Q: What does LDA give for Pd12InPb3 (Im-3m)?
A: The heat of formation is -0.34 eV atom⁻¹.

Q: What does MACE-MPA-0 (machine-learned potential) give for HfLaNaO6Zr (Cm)?
A: The heat of formation is -3.37 eV atom⁻¹.

Q: What does PBEsol give for Fe2MnNi9 (P-3m1)?
A: The heat of formation is -0.10 eV atom⁻¹.

Q: What does PBEsol give for ordered GaP0.4As0.6 (Cm)?
A: The heat of formation is -0.35 eV atom⁻¹.

Q: What does r²SCAN give for AsNb2P2Ta (Cm) (remark: doubtful: it includes the strain energy of another functional's geometry)?
A: The heat of formation is -0.95 eV atom⁻¹.

Q: What does PBEsol give for ordered Li2La2Si0.5Ge2.5 (Cm)?
A: The heat of formation is -0.74 eV atom⁻¹.

Q: What does LDA give for ZrSnS2Se2 (P2/m)?
A: The heat of formation is -0.92 eV atom⁻¹.

Task: estimate the PBE+D3(BJ) result for SbGaSe2Te (R3m).
Answer: heat of formation -0.29 eV atom⁻¹

Experimentally, HfO2 (monoclinic, P21/c) has a formation enthalpy of -1113 kJ/mol (298 K).
Task: estimate the PBEsol result for t-hafnium(IV) oxide.
Answer: heat of formation -3.63 eV atom⁻¹

Q: What does PBEsol give for AgCs5Se3 (P-62m) (remark: doubtful: it includes the strain energy of another functional's geometry)?
A: The heat of formation is -0.86 eV atom⁻¹.

Experimentally, NbNi3 (Pmmn) has a formation enthalpy of -130 kJ/mol (give or take 0.049, by calorimetry).
Q: What does PBEsol give for D022 NbNi3 (remark: doubtful: it includes the strain energy of another functional's geometry)?
A: The heat of formation is -0.29 eV atom⁻¹.

Task: estimate the LDA result for CN4Zr5 (R-3m) (remark: doubtful: it includes the strain energy of another functional's geometry).
Answer: heat of formation -1.95 eV atom⁻¹

Q: What does PET-OMat-S (machine-learned potential) give for a 2D form of PbSSeSn?
A: The heat of formation is -0.46 eV atom⁻¹.

In experiments on CdSe (P63mc), the formation enthalpy is -136 kJ/mol (α (hexagonal), 298 K).
Task: estimate the PBE result for wurtzite cadmium(II) selenide.
Answer: heat of formation -0.62 eV atom⁻¹

Q: What does PBE give for a sheet of 2H-WTe2 (P63/mmc) (1 layer) (remark: doubtful: it includes the strain energy of another functional's geometry)?
A: The heat of formation is 0.06 eV atom⁻¹.

Task: estimate the PBE result for Al9BaSr4 (R-3m).
Answer: heat of formation -0.26 eV atom⁻¹

Task: estimate the PET-OMat-S (machine-learned potential) result for a 2D form of BiSbTe3 (R3m) (1 layer) (remark: doubtful: it includes the strain energy of another functional's geometry).
Answer: heat of formation -0.17 eV atom⁻¹

Q: What does r²SCAN+D3(BJ) give for a 2D form of BiSbSeTe2 (Pm) (1 layer) (remark: doubtful: it includes the strain energy of another functional's geometry)?
A: The heat of formation is -0.17 eV atom⁻¹.

Task: estimate the LDA result for GeN4Si2 (P2_1/m) (remark: doubtful).
Answer: heat of formation -1.04 eV atom⁻¹

Q: What does PBE give for ordered CuGaSe0.5S1.5 (I4/mmm) (remark: doubtful: it includes the strain energy of another functional's geometry)?
A: The heat of formation is -0.24 eV atom⁻¹.

Task: estimate the vdW-DF result for CrMoN2 (P3m1) (remark: doubtful).
Answer: heat of formation -0.63 eV atom⁻¹

Q: What does PBEsol give for GeSbTi (P4/nmm)?
A: The heat of formation is -0.51 eV atom⁻¹.

Task: estimate the LDA result for aluminum orthotantalate (C2/m) (remark: doubtful: it includes the strain energy of another functional's geometry).
Answer: heat of formation -3.33 eV atom⁻¹

Measurements on Sc2O3 (Ia-3) find a formation enthalpy of -1908 kJ/mol.
Task: estimate the PBEsol result for Sc2O3 (R-3c).
Answer: heat of formation -3.63 eV atom⁻¹

Q: What does r²SCAN give for ordered Sn0.5Si0.5O2 (C222_1) (remark: doubtful: it includes the strain energy of another functional's geometry)?
A: The heat of formation is -2.24 eV atom⁻¹.

Q: What does SevenNet-l3i5+D3(BJ) (machine-learned potential) give for Bi2Sb2SeTe5 (Cm)?
A: The heat of formation is -0.21 eV atom⁻¹.

Q: What does r²SCAN give for Cd2IP (R3m) (remark: doubtful: it includes the strain energy of another functional's geometry)?
A: The heat of formation is -0.37 eV atom⁻¹.

Q: What does rev-vdW-DF2 give for C5Ge3Si5Sn3 (Pm)?
A: The heat of formation is 0.48 eV atom⁻¹.

Task: estimate the LDA result for C4NNb4 (Cm) (remark: doubtful: it includes the strain energy of another functional's geometry).
Answer: heat of formation -0.32 eV atom⁻¹

Q: What does optB86b-vdW give for ordered Sc0.5In0.5N (Cm) (remark: doubtful: it includes the strain energy of another functional's geometry)?
A: The heat of formation is -0.98 eV atom⁻¹.

Q: What does LDA give for a 2D form of S2Se2SnTi (P2/m) (1 layer)?
A: The heat of formation is -0.79 eV atom⁻¹.

Q: What does PET-OMat-S (machine-learned potential) give for Cd2SeTe (P3m1)?
A: The heat of formation is -0.53 eV atom⁻¹.